ZnInGaO4 (Cmcm), In on Zn's site, in the growth that favours it most
functional: r2SCAN with HSE06 band edges
remark: further charges may be stable
defect formation energy at the valence band maximum (q = +1): -2.21 eV
defect formation energy at the valence band maximum (q = 0): 0.51 eV

Sc6VBi2 (P-62m)
functional: DFT (r2SCAN)
mean spins by Hirshfeld partitioning (V): 2.20 μB

glassy arsenic-tellurium-selenium (14 at.% As, 27 at.% Te and 59 at.% Se)
functional: r2SCAN+rVV10
E_form: 0.048 eV per atom

rhombohedral LaAlO3 (R-3c), F on O's site next to N on O's site
functional: hybrid DFT (HSE06)
binding energy E_b (positive if bound) for p-type limit, E_F = E_v: -0.21 eV
binding energy E_b (positive if bound) for E_F = E_v + E_g/2: 0.20 eV
binding energy E_b (positive if bound) for n-type limit, E_F = E_c: 0.20 eV

orthorhombic rubidium ferrite
functional: r2SCAN+SOC
magnetocrystalline anisotropy constant: 0.0054 MJ/m³
E_MAE: 0.0023 meV per magnetic atom

Zn3InGaO6 (R3m)
functional: GW (G0W0@r2SCAN)
calculated bandgap: 3.47 eV
observed: Zn3InGaO6 (amorphous): optical gap = 2.95 eV (298 K, nominal target composition, film Zn content differs, Tauc plot)

hexagonal Y3Mg3Ir2Pt (P-62m)
functional: DFT (r2SCAN)
electric field gradient V_zz at Ir: 16.1 ×10²¹ V/m²
EFG asymmetry parameter η at the Ir site: 0.00
Ir quadrupolar coupling magnitude: 317 MHz
highest zero-field quadrupole resonance frequency of the Ir nuclei: 158 MHz
electric field gradient V_zz at Pt: 6.87 ×10²¹ V/m²
EFG asymmetry parameter η at the Pt site: 0.00

L-Mg2NF, vanadium at the Mg position, in the growth limit that most favours this defect
functional: r2SCAN with HSE06 band edges
defect formation energy at the valence band maximum (q = +1): 0.07 eV

cubic Au3NbTe4 (P-43m)
functional: HSE06+SOC
900 K thermoelectric power (TEP) without doping: 599 μV/K

BaBi2O5 (Cmcm), holes
functional: r2SCAN+SOC
remark: The undoped crystal's own electrons and holes change the coefficient by 10 μV/K or more up to 10²⁰ per cm³ at 300 K, up to 10²¹ at 600 K and up to 10²¹ at 900 K, and the second set's often at heavier doping and lower temperature too. Those values, of which some even have their sign reversed, hang on the overlap, and on giving electrons and holes the same relaxation time. r2SCAN can close a real gap. HSE06 gives these bands no gap
thermopower at 300 K for a doping level of 1e+18 cm⁻³: -9 μV/K

tetragonal Sr3Ni2O6 (I4/mmm)
functional: DFT (r2SCAN)
max. magnon speed: 19 km/s

CuSCN (Pbca), on the r2SCAN structure
functional: G0W0 and the Bethe-Salpeter equation, for the lowest exciton, which may be dark or indirect
calculated E_g,opt: 3.67 eV
observed: CuSCN (phase not stated): band gap = 3.5 eV

Ho3Ga5O12 garnet, for T = 600 K
functional: DFT (r2SCAN)
percentage contribution of four-phonon processes to the scattering of heat-carrying phonons: 7
percentage of κ_lat carried by phonon coherences: 27

rhombohedral LaBiO3 (R3c), holes
functional: HSE06+SOC
thermopower at 300 K for a doping level of 1e+18 cm⁻³: 730 μV/K
thermopower at 300 K for a doping level of 1e+19 cm⁻³: 532 μV/K
thermopower at 300 K for a doping level of 1e+20 cm⁻³: 337 μV/K
thermopower at 300 K for a doping level of 1e+21 cm⁻³: 166 μV/K

Ba4MgSbO8 (Cmmm)
functional: DFT (r2SCAN)
number of 2p electrons per oxygen atom in filled states: 5.3
DOS-weighted average of E − E_F over occupied O 2p states: -1.54 eV

triclinic Ag3Cu3P2S8 (P1)
functional: GW (G0W0@r2SCAN)
calculated smallest direct gap: 2.44 eV
calculated band gap with SOC: 2.35 eV
calculated direct band gap with SOC: 2.43 eV
observed: Ag1.5Cu1.5PS4 (alloy, Pmn21): band gap = 2.37 eV (diffuse reflectance)

monoclinic MgGa2V3O8 (C2)
functional: DFT (r2SCAN)
average volume per atom: 10.3 Å^3/atom

tetragonal NbMnRh6 (P4/mmm)
functional: r2SCAN+SOC
local orbital moment on Mn for spin quantisation along the c axis: 0.024 μB
μ_orb of Mn (spins ∥ a): 0.019 μB

orthorhombic BaSi6N8 (Imm2)
functional: DFT (r2SCAN)
remark: signs depend on the cell's orientation
ionic contribution to the Pockels coefficient r33: -0.16 pm/V

triclinic Ca2TaVO6 (P-1)
functional: r2SCAN+SOC
magnetocrystalline anisotropy constant: 0.016 MJ/m³
E_MAE: 0.012 meV per magnetic atom

tetragonal Ti2Fe2RuIrAl2 (P-4m2)
functional: DFT (r2SCAN)
electric field gradient V_zz at Ti: -1.51 ×10²¹ V/m²
EFG asymmetry parameter η at the Ti site: 0.67
Ti quadrupolar coupling magnitude: 9.00 MHz
highest zero-field quadrupole resonance frequency of the Ti nuclei: 1.84 MHz
EFG asymmetry parameter η at the Ru site: 0.56

Sr5Mg4In4 (I4/m)
functional: DFT (r2SCAN)
In quadrupolar coupling magnitude: 89.5 MHz
highest zero-field quadrupole resonance frequency of the In nuclei: 14.6 MHz

tetragonal ScMn4Si2 (P4_2/mnm)
functional: r2SCAN+SOC
local orbital moment on Mn for spin quantisation along the c axis: 0.014 μB
μ_orb of Mn (spins ∥ a): 0.011 μB

beta-Cu2V2O7 (C2/c)
functional: DFT (r2SCAN)
square root of the a-axis mean-square displacement of Cu at 298 K: 0.111 Å
rms vibrational amplitude of Cu in the b direction at 298 K: 0.076 Å
root mean square atomic displacement (Cu, ∥ c, 298 K): 0.075 Å
square root of the a-axis mean-square displacement of V at 298 K: 0.095 Å
rms vibrational amplitude of V in the b direction at 298 K: 0.080 Å
root mean square atomic displacement (V, ∥ c, 298 K): 0.070 Å